{"compound": "In₃N₂Sb", "space_group": "P31m", "system": "ε_[0001] = -1%, uniaxial", "method": "vdW-DF2", "calculated band gap [eV]": 0.0}
{"compound": "Y₄GeBiSe₂", "space_group": "Imma", "method": "r2SCAN-L", "calculated band gap [eV]": 0.0}
{"compound": "hcp Al", "space_group": "P6₃/mmc", "system": "ε_[0001] = -1.6%, uniaxial", "method": "hybrid DFT (HSE06)", "calculated band gap [eV]": 0.0, "measured": "unstrained Al (Fm-3m): band gap = 0 eV (a metal, no gap)"}
{"compound": "Cr3Si-type V₃Ge", "system": "sheared by +1.8% between the [110] and [001] axes", "method": "HISS", "calculated band gap [eV]": 0.0, "measured": "unstrained V3Ge (A15, Pm-3n): band gap = 0 eV (a metal, no gap)"}
{"compound": "PtZrMoSe₆", "space_group": "P3m1", "method": "HISS", "calculated band gap [eV]": 0.0}
{"compound": "Y₂Pt", "space_group": "Pnma", "system": "+1% (100) biaxial strain", "method": "DFT (r2SCAN)", "calculated band gap [eV]": 0.0}
{"compound": "NaLi₂MoO₄", "space_group": "I-42m", "method": "hybrid DFT (HSE06)", "calculated band gap [eV]": 2.0}
{"compound": "Fe₅Co₆Pb", "space_group": "Immm", "system": "with the lattice vectors of Fe₅Co₆Ga", "method": "hybrid DFT (HSE06)", "calculated band gap [eV]": 0.0}
{"compound": "Mg₂Ti₂Ir₂InAl", "space_group": "P-4m2", "system": "-0.5% (001) biaxial strain", "method": "MVS", "calculated band gap [eV]": 1.0}
{"compound": "C₂N₂Se", "space_group": "Cmce", "system": "under an applied pressure of 8 GPa", "method": "HISS", "calculated band gap [eV]": 4.4}
{"compound": "Ba₃ZnS₄", "space_group": "R-3c", "method": "DFT (PBEsol)", "calculated band gap [eV]": 1.8}
{"compound": "CuPS₃", "space_group": "P4₂/mnm", "method": "SCAN0", "calculated band gap [eV]": 3.0, "measured": "band gap = 2.2 eV (298 K, UV-vis diffuse reflectance)"}
{"compound": "SrCaNI", "space_group": "P6₃mc", "method": "DFT (PBEsol)", "calculated band gap [eV]": 2.1}
{"compound": "Sb₄SeTe₅", "space_group": "Imm2", "system": "under an applied pressure of 1.5 GPa", "method": "hybrid DFT (HSE06)", "calculated band gap [eV]": 0.0}
{"compound": "In₂Ga₃Al₃N₈", "space_group": "P3m1", "method": "TASK", "calculated band gap [eV]": 2.0}
{"compound": "CdH₂F₄", "space_group": "Fddd", "method": "hybrid DFT (HSE06)", "calculated band gap [eV]": 7.0}